Computed values

| Formula | Space group | System | Theory | Remark | Result | measured |
|---|---|---|---|---|---|---|
| RbAgH2Br4 | I222 | - | TPSS | - | mean electron effective mass 0.41 m_e | - |
| La3Mn2O14Sb3 | R-3m, No. 166 | - | r2SCAN | - | lattice constant a 7.566 Å; lattice constant c 17.77 Å | a = 7.539, c = 17.789 Å (295 K, X-ray powder diffraction) |
| C2TeY4 | P21/m, No. 11 | Se substitutional on Te (SeTe), 1 in 4 | HSE06 | - | substitution energy -0.72 eV | - |
| TaRh2Zn | I4/mmm | Pt substituting for Rh, 1 in 16 | r2SCAN | - | lattice constant a 4.070 Å; lattice constant c 7.027 Å; mean distance from the doped site to its 12 nearest neighbours 2.765 Å; change in volume per atom 0.311 % | - |
| CoNb4Ru5 | C2/m, No. 12 | - | PBEsol | - | formation energy -0.20 eV/atom | - |
| Al16Pt7Ti6 | Fm-3m, No. 225 | Nb substitutional on Ti (NbTi), 1 in 6 | PBEsol | - | substitution energy 0.42 eV | - |
| Ba3Nb2O9Ti | P-3m1, No. 164 | neutral O vacancy (VO) (next to 2 Nb), 30-atom cell | HSE06 | - | density of states within about 0.4 eV of the Fermi level 0.273 states/eV per atom | - |
| N2TeZr2(11-20) | P63/mmc, No. 194 | 3.7 Å film | PET-OMAD-S (machine-learned potential) | - | surface energy 1.11 J/m2 | - |
| Cl2F2La2Se | R-3m, No. 166 | atomically thin sheet, 1 layer | MS-PBEl | doubtful: it includes the strain energy of another functional's geometry | formation energy -2.99 eV/atom | - |
| As2BIn3Sb2 | Cm, No. 8 | - | MACE-MPA-0+D3(BJ) (machine-learned potential) | - | shear modulus (Hill average) 18.66 GPa; Young's modulus (Hill average) 50.50 GPa; Poisson's ratio (Hill average) 0.353; Vickers hardness (empirical estimate) 2.817 GPa; longitudinal speed of sound in a polycrystal 3.788 km/s; transverse speed of sound in a polycrystal 1.804 km/s | - |
| Br2Cs2F2I2Ru | Fmmm, No. 69 | - | optB88-vdW | doubtful: it includes the strain energy of another functional's geometry | energy of mixing from Cs2RuF2Br4 and Cs2RuF2I4 in the I4/mmm structure -5.579 meV/atom | - |
| Ba3Cu2Si4 | C2/m, No. 12 | neutral Si vacancy (VSi) (next to 2 Cu and 1 Si), 27-atom cell, from the pure elements | SevenNet-0 (machine-learned potential) | - | formation energy 1.38 eV | - |
| Br6Hg3Se2Zr | P21/c, No. 14 | Al substitutional on Hg (AlHg) (site 1 of 2), 8.33% Al | r2SCAN | - | lattice constant a 7.174 Å; lattice constant b 7.769 Å; lattice constant c 13.55 Å; change in volume per atom 0.979 % | - |
| HgSb2(110) | I41/amd, No. 141 | 4.1 Å film | HSE06 | - | calculated smallest direct gap 1.144 eV | - |
| B2GeNb4Sn(11-20) | P-6m2, No. 187 | 8.2 Å film | HISS | - | work function 3.96 eV | - |
| rutile F2Mg(110) | P42/mnm, No. 136 | 9.8 Å film | SevenNet-l3i5 (machine-learned potential) | - | surface energy 0.59 J/m2 | - |